Task: estimate the GFN1-xTB (tight binding) result for Mo3WSe8 [Imm2] (+1.2% biaxial strain in the (010) plane).
Answer: direction-averaged hole mass mh (harmonic mean) 0.921 m0, elastic strain energy 2.809 meV atom⁻¹ and average in-plane stress (σxx + σyy)/2 (tensile > 0) 1.890 GPa

Task: estimate the PW91 result for an ultrathin sheet of WNbS4.
Answer: work function φ 6.04 eV

Task: estimate the DFT (PBEsol) result for γ-Nb4N3 [I4/mmm] (+3% biaxial strain in the (001) plane).
Answer: electronic density of states near the Fermi level (within about 0.2 eV) 0.429 states/eV per atom, elastic strain energy 41.02 meV atom⁻¹ and average in-plane stress (σxx + σyy)/2 (tensile > 0) 17.86 GPa

Q: What does DFT (PBE) give for Ga2AsSb [P3m1] (on the lattice of In2AsSb)?
A: The average nearest-neighbor distance is 2.714 angstrom and the ⟨d⟩ from the Ga site to its 4 NNs is 2.770 angstrom.

Task: estimate the DFT (PBE) result for PbGeO2Te [I4mm] (remark: doubtful: it relaxed to a cell whose proportions differ from the given one's by over 8%).
Answer: electronic density of states near the Fermi level (within about 0.2 eV) 0.493 states/eV per atom

Q: What does AM05 give for MgMnSb2 [P4/nmm]?
A: The electronic density of states near the Fermi level (within about 0.2 eV) is 0.537 states/eV per atom and the largest local magnetic moment (spin contribution) is 3.299 μ_B.

Task: estimate the GW (G0W0 from PBE) result for Ga2AlAs2Sb [Imm2] (-2.25% uniaxial strain along [100]).
Answer: calculated Eg^dir 1.103 eV

Q: What does DFT (PBEsol) give for MoVN2 [Pmm2] (remark: doubtful: it includes the strain energy of another functional's geometry)?
A: The E_form is -0.98 eV per atom.

Q: What does GW (G0W0 from PBE) give for magnesium metatitanate [P4mm] (on the lattice of MgHfO3)?
A: The calculated Eg^dir is 5.393 eV.
Experimentally, unstrained MgTiO3 (geikielite, R-3) has a band gap of 3.7 eV.

Task: estimate the DFT (PBE) result for Mg2TiSiO6 [R3].
Answer: calculated band gap 3.36 eV

Q: What does DFT (PBE) give for Li4Fe3CoO8 [R-3m] (+1% uniaxial strain along [0001], other dimensions held)?
A: The total magnetic moment per atom is 0.85 Bohr magnetons per atom.

Task: estimate the DFT (PBE) result for RuCuAl [F-43m] (+3% biaxial strain in the (111) plane, other dimensions held).
Answer: average nearest-neighbor distance 2.497 angstrom, shortest bond length from Ru to its first coordination sphere 2.497 angstrom and longest Ru bond length in the first coordination shell 2.512 angstrom

Task: estimate the DFT (PBE) result for t-lanthanum vanadate (+2% biaxial strain in the (100) plane).
Answer: elastic strain energy 9.062 meV atom⁻¹ and average in-plane stress (σxx + σyy)/2 (tensile > 0) 4.606 GPa

Task: estimate the PET-OMat-S (machine-learned potential) result for HfTiVN3 [C2/c].
Answer: E_form -1.52 eV per atom

Q: What does DFT (PBEsol) give for PdCoSi2 [P4mm]?
A: The ρ is 7.379 g cm⁻³, the average nearest-neighbor distance is 2.330 angstrom, the lattice constant a is 3.166 angstrom, the unit cell dimension c is 14.91 angstrom and the ⟨d⟩ from the Co site to its 10 NNs is 2.525 angstrom.

Task: estimate the r²SCAN+rVV10 result for Pb4As2S5Te2 [R-3m] (on the lattice of Pb4Sb2S5Te2).
Answer: average nearest-neighbor distance 2.918 angstrom and ⟨d⟩ from the As site to its 6 NNs 2.857 angstrom

Q: What does MACE-MPA-0 (machine-learned potential) give for Sn2PbSi [Pmm2]?
A: The average volume per atom is 32.6 Å3/atom.

Q: What does MACE-MPA-0+D3(BJ) (machine-learned potential) give for Sb2WO6 [Aea2] (-2% biaxial strain in the (001) plane) (remark: doubtful: it relaxed to a cell whose proportions differ from the given one's by over 8%)?
A: The average volume per atom is 13.8 Å3/atom.
In experiments on unstrained Sb2WO6 (P-1), the volume is 14.04 Å³/atom (295 K, diffraction).

Q: What does PET-OMAD-S (machine-learned potential) give for ScSbTe3 [C2/m] (remark: doubtful: it includes the strain energy of another functional's geometry)?
A: The E_form is -0.60 eV per atom.

Task: estimate the PBE+D3(BJ) result for RbAgO [P4/nmm].
Answer: calculated Eg^dir 0.746 eV

Q: What does DFT (r2SCAN) give for AuCu3Sn4 [C2] (-0.5% biaxial strain in the (001) plane)?
A: The electronic density of states near the Fermi level (within about 0.4 eV) is 0.314 states/eV per atom, the elastic strain energy is 0.443 meV atom⁻¹ and the average in-plane stress (σxx + σyy)/2 (tensile > 0) is -0.732 GPa.

Q: What does DFT (PBE) give for Mg4HfSiO8 [C2/m] (+1% uniaxial strain along [010])?
A: The longest O bond length in the first coordination shell is 2.127 angstrom and the mean transverse strain ε_trans is -0.283 %.

Q: What does PW91 give for TiPtSi [F-43m]?
A: The calculated band gap is 0.88 eV.

Task: estimate the hybrid DFT (HSE06) result for Rb2Ni3S4 [Fmmm] (-2.25% uniaxial strain along [010]).
Answer: calculated Eg^dir 2.610 eV